r2SCAN + SOC run on ordered Ba0.5Ca0.5O2 (No. 2), holes finished: absolute Seebeck coefficient S(T = 900 K) at doping level N = 1e+18 cm⁻³ = 857 μV K⁻¹, absolute Seebeck coefficient S(T = 900 K) at doping level N = 1e+19 cm⁻³ = 659 μV K⁻¹, absolute Seebeck coefficient S(T = 900 K) at doping level N = 1e+20 cm⁻³ = 461 μV K⁻¹, absolute Seebeck coefficient S(T = 900 K) at doping level N = 1e+21 cm⁻³ = 269 μV K⁻¹
r²SCAN run on Cu4 Ge1 (No. 87) finished: electrical resistivity along the a axis at 300 K = 6.6 μΩ·cm, c-axis resistivity at 300 K = 6.8 μΩ·cm
PBEsol + SOC run on Au3 Ge4 Ir1 La2 (No. 99) finished: median phonon energy weighted by contribution to the resistivity at 77 K = 7.2 meV
r²SCAN run on Bi1 In3 Te2 (No. 139) finished: superconducting gap parameter Δ = 0.22 meV, relative width of the superconducting gap distribution = 41 %, London penetration depth λL = 44 nm, superconducting coherence length = 620 nm, electronic specific heat coefficient γ including electron-phonon enhancement = 7.8 mJ/(K² mol of formula units), N(EF) for both spins = 0.34 per eV per atom
r²SCAN run on ordered Zr0.5Ti0.5N (No. 123) finished: pressure derivative of the highest mode frequency = 3.8 cm-1/GPa, mode Grüneisen parameter of the highest-frequency phonon = 1.80, smallest Gruneisen parameter of phonon modes at 50 cm-1 and above = 1.39, B = 271 GPa
HSE06 + SOC run on CaAu2F8 (I422), electrons finished: absolute Seebeck coefficient S(T = 900 K) at doping level N = 1e+18 cm⁻³ = -814 μV K⁻¹, absolute Seebeck coefficient S(T = 900 K) at doping level N = 1e+19 cm⁻³ = -616 μV K⁻¹, absolute Seebeck coefficient S(T = 900 K) at doping level N = 1e+20 cm⁻³ = -417 μV K⁻¹, absolute Seebeck coefficient S(T = 900 K) at doping level N = 1e+21 cm⁻³ = -221 μV K⁻¹
r²SCAN run on Ba2 O24 Ti11 (No. 1) finished: largest thickness-shear coupling k² = 1.7 %, thin-film piezo coefficient e31f (max.) = 0.98 C/m2, highest figure of merit for piezoelectric energy harvesting = 2.9 GPa
HSE run on Rb2 S4 Zn3 (No. 72) finished: electronic dielectric constant = 4.08, refractive index (RI) = 2.02, double refraction = 0.150, optical reflectivity at photon energies below Eg = 0.114, electronic polarizability αe = 26.1 Å³ per formula unit
r²SCAN run on Cu1 F2 Mo1 O3 (No. 11), temperature: 300 K finished: lattice thermal conductivity along the a axis = 3.6 W/m·K, b-direction phonon thermal conductivity kph = 2.1 W/m·K, phonon thermal conductivity parallel to c = 4.0 W/m·K
HSE06 + SOC run on double perovskite barium magnesium tungstate (No. 225), conduction-band electrons finished: maximum power factor divided by relaxation time at 300 K = 18 ×10¹⁰ W/(m K² s), maximum power factor divided by relaxation time at 600 K = 43 ×10¹⁰ W/(m K² s), maximum power factor divided by relaxation time at 900 K = 55 ×10¹⁰ W/(m K² s)
r²SCAN run on barium magnesium fluoride (No. 63) finished: volume per atom = 14.2 A^3/atom [experiment: BaMgF4 (Cmc21): volume = 14.43 Å³/atom (10 K, diffraction)]
r²SCAN run on SrAg2SiSe2S2 (C2) finished: powder d_eff = 6.04 pm/V, max. d_SHG (all polarizations parallel) = 10.1 pm/V, Miller's delta = 0.044 pm/V